La2Zn6Ge3 (P-62m): calculated and measured properties

Volume
- calculated, GGA-PBEsol: 18.61 Å³/atom
- calculated, GGA-PBE: 19.61 Å³/atom
- calculated, MACE-MPA-0 (machine-learned potential): 19.66 Å³/atom
- calculated, vdW-DF2: 21.51 Å³/atom
- calculated, PET-OMat-S (machine-learned potential): 19.72 Å³/atom
- calculated, r2SCAN meta-GGA: 19.17 Å³/atom
- experiment: 19.41 Å³/atom (diffraction)

Lattice constant c
- calculated, r2SCAN meta-GGA: 4.136 Å
- experiment: 4.15 Å (diffraction)

Lattice constant a
- calculated, r2SCAN meta-GGA: 7.675 Å
- experiment: 7.709 Å (X-ray powder diffraction)